Calculated properties

When B2AsSb [R3m] is calculated with PBEsol, the bulk modulus K is 119 GPa.
We ran PET-OMat-S (machine-learned potential) on Bi2SnZn [P4/mmm, no. 123] and found that its bulk modulus K is 46 GPa.
We ran MACE-MPA-0 (machine-learned potential) on IrLa2O5 [I4/m, no. 87] and found that its bulk modulus K is 122 GPa.
We ran PET-MAD-S 1.6 (machine-learned potential) on B3Ga2N5 [Cm, no. 8] and found that its bulk modulus K is 289 GPa.
When CdHgSTe [P3m1, no. 156] is calculated with PBEsol, the bulk modulus K is 48 GPa.
We ran PBEsol on AlFe2GaRh2Ti2 [P-4m2, no. 115] and found that its bulk modulus K is 217 GPa.
When AlGa4InSb6 [Pmm2, no. 25] is calculated with PET-MAD-S 1.6 (machine-learned potential), the bulk modulus K is 47 GPa.
We ran PET-OMAD-S (machine-learned potential) on Al2C5Hf3NY [P1, no. 1] and found that its bulk modulus K is 159 GPa.
We ran MACE-MPA-0 (machine-learned potential) on Mn3Ir4 [I4/mmm] and found that its bulk modulus K is 192 GPa.
When Hg5ZnS4TeSe [Pm] is calculated with Stillinger-Weber (force field), the bulk modulus K is 65 GPa.
When O4TaY [Cmc21, no. 36] is calculated with PBEsol, the bulk modulus K is 108 GPa.
We ran MACE-MPA-0 (machine-learned potential) on CaO4Ru [I41/amd, no. 141] and found that its bulk modulus K is 70 GPa.
When CdCu2I4 [I-42m, no. 121] is calculated with HSE06, the bulk modulus K is 17 GPa.
When Mo8Ni [I4/mmm, no. 139] is calculated with PBEsol, the bulk modulus K is 267 GPa.
When TaAu5 [Cmmm] is calculated with r2SCAN, the bulk modulus K is 167 GPa.
We ran SevenNet-0 (machine-learned potential) on Ag3O4Sb [C2/c, no. 15] and found that its bulk modulus K is 46 GPa.
We ran MACE-MPA-0 (machine-learned potential) on CoNiRuTa [Pmmm, no. 47] and found that its bulk modulus K is 247 GPa.
We ran MACE-MPA-0 (machine-learned potential) on As2MnRhSr [F222, no. 22] and found that its bulk modulus K is 65 GPa.
We ran PBEsol on CaO8Rb2Se2 [R-3m, no. 166] and found that its bulk modulus K is 43 GPa.
We ran SevenNet-0 (machine-learned potential) on BiO8SbSrZr [Cm, no. 8] and found that its bulk modulus K is 121 GPa.
When Co3NiSi4Ta2 [C222, no. 21] (lattice fixed to that of Hf2Co3NiSi4) is calculated with r2SCAN, the bulk modulus K is 184 GPa.
We ran PET-MAD-S 1.6 (machine-learned potential) on Ag2MgS2Se2Si [C2, no. 5] and found that its bulk modulus K is 54 GPa.
We ran PBEsol on AuHgSc [P4/mmm, no. 123] and found that its bulk modulus K is 108 GPa.
When Ge4SiSn [P3m1, no. 156] is calculated with PET-OMAD-S (machine-learned potential), the bulk modulus K is 61 GPa.
When Au2PdTa3Zn6 [Cmmm, no. 65] is calculated with r2SCAN, the bulk modulus K is 157 GPa.
We ran SevenNet-l3i5 (machine-learned potential) on NiV2Ge2 [C2/m] and found that its bulk modulus K is 148 GPa.
We ran PBEsol on Be2Cd2SeTe3 [P3m1, no. 156] and found that its bulk modulus K is 49 GPa.
We ran r2SCAN on Nb5WSi4 [P4/mmm] and found that its bulk modulus K is 188 GPa.
When CsF6LuZn [P312, no. 149] (lattice fixed to that of CsScZnF6) is calculated with PBEsol, the bulk modulus K is 42 GPa.
We ran rev-vdW-DF2 on AsBr2F [Cm, no. 8] and found that its bulk modulus K is 9 GPa.
When BaRh3Zn2 [P6/mmm, no. 191] is calculated with PET-OMat-S (machine-learned potential), the bulk modulus K is 104 GPa.
When TeZn [R-3m, no. 166] is calculated with r2SCAN+D3(BJ), the bulk modulus K is 26 GPa. Measurements on TeZn (F-43m) find a bulk modulus of 51 GPa.